Q: What does PBE give for Be5Hf (space group P6/mmm, #191)?
A: The length of lattice vector a is 4.525 Å, the c-axis lattice parameter is 3.438 Å, the crystallographic density Dx is 6.090 g cm⁻³, the avg. NN distance rNN is 2.234 Å and the average nearest-neighbor distance around Hf (CN = 18) is 2.765 Å.
In experiments on it, a = 4.534, c = 3.471 Å (CaZn5 type, X-ray diffraction) and the density is 6.006 g/cm³ (X-ray density).

Task: estimate the PBE result for Ta3Ga (space group Pm-3n, #223).
Answer: length of lattice vector a 5.193 Å, crystallographic density Dx 14.53 g cm⁻³, avg. NN distance rNN 2.673 Å and average nearest-neighbor distance around Ga (CN = 12) 2.903 Å

Task: estimate the PBEsol result for eta-AuSn4 (space group Ccce, #68).
Answer: length of lattice vector a 6.488 Å, b-axis lattice constant 11.77 Å, c-axis lattice parameter 6.523 Å, crystallographic density Dx 8.958 g cm⁻³, avg. NN distance rNN 2.862 Å and minimum atomic pair distance r_min 2.862 Å
When it is measured, a = 6.547, b = 11.757, c = 6.496 Å (X-ray diffraction, on the paper's own axes). When AuSn4 (η, PtSn4 type, Aea2) is measured, the density is 9.2 g/cm³.

Task: estimate the PBEsol result for Hg_Ga (4-fold site) in GaVC2 (space group P3m1, #156) (on 1 of 8 sublattice sites).
Answer: length of lattice vector a 3.396 Å, c-axis lattice parameter 9.372 Å, mean dopant-site bond length (CN = 4) 2.571 Å and lattice volume change on a per-atom basis 1.547 %